Computed values

Task: estimate the r²SCAN result for PaRuGa$_2$ in P2$_1$/m.
Answer: ⟨q$_{Bader}$⟩(Pa) 1.44 e, ⟨q$_{Bader}$⟩(Ru) -1.01 e and ⟨q$_{Bader}$⟩(Ga) -0.21 e

Q: What does r²SCAN give for α-thulium pyrosilicate?
A: The bulk elastic modulus is 138 GPa.

Q: What does r²SCAN give for beta-zinc pyrovanadate?
A: The mean atomic volume is 12.1 Å3/atom.
Experiment gives it a volume of 12.71 Å³/atom (diffraction).

Q: What does r²SCAN give for high-pressure Ama2 lithium tetrahydridoborate?
A: The formation energy per atom is -0.35 eV/atom.
In the lab, LiBH4 (orthorhombic, Pnma) shows a formation enthalpy of -191 kJ/mol, or -0.33 eV/atom.

Task: estimate the r2SCAN+rVV10 shifted to the HSE06 gap result for C8H16LiNO in P-1.
Answer: long-wavelength index of refraction 1.63, optical permittivity ε$_{opt}$ 2.65, 589 nm refractive index 1.66, long-wavelength Δn 0.157, Δn(589 nm) 0.196 and V$_d$ 25

Task: estimate the r²SCAN result for Ti2CoIr2AuAl2 in P-4m2.
Answer: density of states at the Fermi level with spin-orbit coupling 0.51 per eV per atom

Task: estimate the r²SCAN result for La$_2$GaGe in P2$_1$/m.
Answer: mean atomic volume 27.6 Å3/atom

Q: What does r²SCAN give for ScZr$_5$Au$_6$ in Cm?
A: The formation energy per atom is -0.60 eV/atom.

Q: What does r²SCAN give for Mg$_3$Zn$_{11}$ in Immm?
A: The ⟨V$_{Bader}$⟩(Mg) is 6.5 Å3 and the ⟨V$_{Bader}$⟩(Zn) is 18.5 Å3.

Q: What does r²SCAN give for ordered Hf$_{0.75}$Ti$_{0.25}$In in Pmna?
A: The Hf 5d partial density of states at the Fermi level per eV per Hf atom is 1.10, the Ti 3d partial density of states at the Fermi level per eV per Ti atom is 0.87, the In 5s partial density of states at the Fermi level per eV per In atom is 0.044 and the In 5p partial density of states at the Fermi level per eV per In atom is 0.23.

Q: What does r²SCAN give for Ti$_2$O(PO$_4$)$_2$ in C2/m?
A: The effective electron mass in the b direction is 3.4 mₑ, the effective electron mass along a* is 3.6 mₑ and the electron effective mass along [001] is 38 mₑ.

Q: What does r²SCAN give for SrPd$_2$Au in R$\bar{3}$m?
A: The formation energy per atom is -0.64 eV/atom.

Q: What does r²SCAN give for NiCo4VS8 in R3m?
A: The slope of E$_g$ versus pressure is -18.4 meV/GPa, the calculated change in band gap per unit volumetric strain is 2.27 eV, the calculated rate of change of the minimum vertical gap with the natural logarithm of volume is 1.29 eV, the volume dependence of the magnetic moment, ∂ln m/∂ln V is 0.90 and the bulk modulus B is 123 GPa.

Q: What does r²SCAN give for Ti$_4$Au$_2$Zn$_5$ in P2/m?
A: The ω$_p$ is 3.10 eV, the square root of the mean-square Fermi velocity is 3.18 ×10⁵ m/s, the resistivity–mean free path product (ρλ) is 17.7 ×10⁻¹⁶ Ω m², the plasma frequency along the direction where it is lowest is 1.97 eV, the maximum plasma frequency is 4.19 eV and the ρ × λ (best axis) is 10.6 ×10⁻¹⁶ Ω m².

Q: What does r²SCAN give for Ni4Cu3Sn in Pmma?
A: The imaginary part of the dielectric constant due to interband transitions at 0.5 eV is 65, the imaginary part of the dielectric constant due to interband transitions at 0.75 eV is 54, the imaginary part of the dielectric constant due to interband transitions at 1 eV is 40, the imaginary part of the dielectric constant due to interband transitions at 1.25 eV is 32, the imaginary part of the dielectric constant due to interband transitions at 1.5 eV is 26 and the imaginary part of the dielectric constant due to interband transitions at 2 eV is 16.

Q: What does HSE06 give for Na$_2$TlMoF$_6$ in P2$_1$/c?
A: The max abs(m) in Mo atomic spheres is 1.72 μB.

Q: What does r2SCAN+U give for KNaFeSi$_4$O$_{10}$ in P$\bar{1}$?
A: The average on-site plus induced spin moment μ$_s$ per Fe is 4 μB.

Q: What does r²SCAN give for TiNi$_3$Ge$_2$ in P6$_3$/mmc?
A: The mean atomic volume is 12.6 Å3/atom.

Task: estimate the r²SCAN result for Nb8Ir in Fmmm.
Answer: Nb 4d partial density of states at the Fermi level per eV per Nb atom 0.75 and Ir 5d partial density of states at the Fermi level per eV per Ir atom 0.25

Q: What does r2SCAN+rVV10 give for ZrHTeBr in R3m?
A: The m$_e$* in the ab plane is 1.1 mₑ and the electron effective mass along [001] is 0.55 mₑ.

Q: What does r²SCAN give for TaGa2 in Cmcm?
A: The formation energy per atom is -0.23 eV/atom.

Q: What does r2SCAN+rVV10 give for KAuSe$_5$ in Ibam?
A: The ⟨V$_{Bader}$⟩(K) is 21.5 Å3, the ⟨V$_{Bader}$⟩(Au) is 26.6 Å3 and the ⟨V$_{Bader}$⟩(Se) is 30.0 Å3.

Q: What does r²SCAN give for Y2Cu3Ga6 in P-62m?
A: The number of 4d electrons per yttrium atom in filled states is 2.1, the barycentre of the filled part of the Y 4d band referenced to the Fermi energy is -2.43 eV, the number of 3d electrons per copper atom in filled states is 9.7, the barycentre of the filled part of the Cu 3d band referenced to the Fermi energy is -3.62 eV, the number of 4s electrons per gallium atom in filled states is 1.1 and the barycentre of the filled part of the Ga 4s band referenced to the Fermi energy is -6.52 eV.

Q: What does r²SCAN give for LaCuAuSi$_2$ in I$\bar{4}$m2?
A: The imaginary part of the dielectric constant due to interband transitions at 3 eV is 15 and the imaginary part of the dielectric constant due to interband transitions at 5 eV is 9.7.

Task: estimate the r2SCAN+rVV10 result for C$_{11}$H$_8$O$_3$ in C2/c.
Answer: ⟨V$_{Bader}$⟩(C) 10.3 Å3, ⟨V$_{Bader}$⟩(H) 6.2 Å3 and ⟨V$_{Bader}$⟩(O) 15.3 Å3

Task: estimate the r²SCAN result for FePd$_3$Al$_4$ in P4/mmm.
Answer: formation energy per atom -0.72 eV/atom

Task: estimate the r2SCAN shifted to the HSE06 gap result for HgRh$_2$Se$_4$ in Fd$\bar{3}$m.
Answer: optical absorption coefficient for vertical transitions at a wavelength of 589 nm 47 per μm and photovoltaic efficiency limit of a 0.5 μm film from direct optical transitions 23.5 %

Task: estimate the r²SCAN result for Y$_5$Rh$_2$Zn in I4/mcm.
Answer: resistivity × MFP, worst axis 28.2 ×10⁻¹⁶ Ω m² and charge-current spin polarization P$_j$ -9 %

Task: estimate the r²SCAN result for CaYCuSi$_3$ in Fmmm.
Answer: ⟨q$_{Bader}$⟩(Ca) 1.38 e, ⟨q$_{Bader}$⟩(Y) 1.69 e, ⟨q$_{Bader}$⟩(Cu) -0.75 e and ⟨q$_{Bader}$⟩(Si) -0.77 e

Q: What does r²SCAN give for Cs$_2$PoOF$_4$ in Cmcm?
A: The hull distance is 9 meV atom⁻¹, the E$_{coh}$ per atom is 3.69 eV/atom, the theoretical density is 5.16 g/cm³ and the formation energy with SOC is -2.377 eV/atom.

Q: What does r2SCAN+SOC give for SrBiO2(NO3) in Cm?
A: The VB spin splitting is 0.00 meV and the spin splitting Δ$_{CB}$ is 3 meV.

Task: estimate the r²SCAN result for SrNbF$_6$ in R$\bar{3}$m.
Answer: average on-site plus induced spin moment μ$_s$ per Nb 1 μB